[hybrid DFT (HSE06)] rock-salt EuSe (space group Fm-3m): high-frequency dielectric constant = 6.03 [observed: electronic permittivity = 5]
[revPBE] KTA (KTiO(AsO₄)): high-frequency dielectric constant = 3.62
[DFT (r2SCAN)] Ba₂TiGe₂O₈ (space group Cmm2): high-frequency dielectric constant = 3.28
[DFT (LDA)] K2Mo3O10 (space group C2/c): high-frequency dielectric constant = 3.56
[DFT (r2SCAN)] layered perovskite Sr₂TiO₄: high-frequency dielectric constant = 4.55 [observed: electronic permittivity = 4.5 (powder, infrared reflectivity fit)]
[revPBE+D3] chalcopyrite AgGaS2 (space group I-42d): high-frequency dielectric constant = 6.96 [observed: electronic permittivity = 5.7 (chalcopyrite)]
[B3LYP] chalcopyrite ZnSiP2 (space group I-42d): high-frequency dielectric constant = 8.78 [observed: electronic permittivity = 9.68 (along c, 300 K, infrared reflectivity)]
[DFT (r2SCAN)] zinc-blende ZnS (space group F-43m), on the r2SCAN+D4 structure: high-frequency dielectric constant = 5.43 [observed: electronic permittivity = 5.07 (zincblende)]
[DFT (r2SCAN)] zinc-blende AlSb, cell and ions relaxed in r2SCAN+rVV10: high-frequency dielectric constant = 10.2 [observed: electronic permittivity = 10.2 (cubic)]
[hybrid DFT (HSE06)] hambergite (Be₂(BO₃)(OH)): high-frequency dielectric constant = 2.48
[PBE0] (NH4)6Sb4(SO4)3F12 (space group P3) (remark: it relaxed far from the starting structure): high-frequency dielectric constant = 2.35
[r2SCAN+rVV10 with independent particles and HSE06's gap] perovskite BaZrS3 (space group Pnma), on the r2SCAN+rVV10 structure: high-frequency dielectric constant = 7.83
[PBE0] tetragonal scheelite BiVO4 (space group I41/a): high-frequency dielectric constant = 5.83
[hybrid DFT (HSE06)] fluorite CaF₂: high-frequency dielectric constant = 2.10 [observed: electronic permittivity = 2.056 (at visible frequencies)]
[DFT (r2SCAN)] trirutile MgTa₂O₆: high-frequency dielectric constant = 4.66
[DFT (LDA)] rock-salt RbCl (space group Fm3̄m): high-frequency dielectric constant = 2.52 [observed: electronic permittivity = 2.19 (rock-salt, square of optical refractive index)]
[DFT (LDA)] orthorhombic KClO₄: high-frequency dielectric constant = 2.43
[r2SCAN+rVV10] CsCl-type TlCl: high-frequency dielectric constant = 5.17 [observed: electronic permittivity = 5.1 (square of refractive index)]
[hybrid DFT (HSE06)] Cr2O3 (space group R-3c): high-frequency dielectric constant = 5.25 [observed: electronic permittivity = 6.5 (from n squared)]
[hybrid DFT (HSE06)] LiFePO₄ (space group Pnma), cell and ions relaxed in r2SCAN+rVV10 (remark: on the structure from r²SCAN+rVV10): high-frequency dielectric constant = 2.94
[DFT (r2SCAN)] rock-salt LiBr (space group Fm-3m): high-frequency dielectric constant = 3.19 [observed: electronic permittivity = 3.17]
[PBE+U] orthorhombic HoFeO₃: high-frequency dielectric constant = 6.26
[DFT (r2SCAN)] langasite-type Ca₃Ga₃TaSi₂O₁₄: high-frequency dielectric constant = 3.27
[revPBE] beryllonite (NaBePO4) (space group P21/c): high-frequency dielectric constant = 2.47
[revPBE] gamma-CuBr (space group F4̄3m): high-frequency dielectric constant = 5.90 [observed: electronic permittivity = 4.4]
[DFT-PBEsol] InBr (space group Cmcm), cell and ions relaxed in r2SCAN+rVV10 (remark: on the structure from r²SCAN+rVV10): high-frequency dielectric constant = 8.33 [observed: electronic permittivity = 6.5]
[revPBE+D3] alpha-LiIO₃: high-frequency dielectric constant = 3.94 [observed: electronic permittivity = 3.06 (along c, measured optical dielectric tensor)]
[RPBE] wolframite-type MgWO4 (space group P2/c): high-frequency dielectric constant = 4.24
[HSEsol] B1 MgO: high-frequency dielectric constant = 2.97 [observed: electronic permittivity = 3 (square of refractive index)]
[hybrid DFT (HSE06)] BeTe (space group F-43m), on the r2SCAN structure (remark: on the structure from r²SCAN): high-frequency dielectric constant = 6.78 [observed: electronic permittivity = 7 (zinc blende, 298 K, infrared reflection)]
[PBE0] cubic BAs (space group F-43m): high-frequency dielectric constant = 8.80
[RPBE] Ca2MgSi2O7 (space group P-421m): high-frequency dielectric constant = 2.84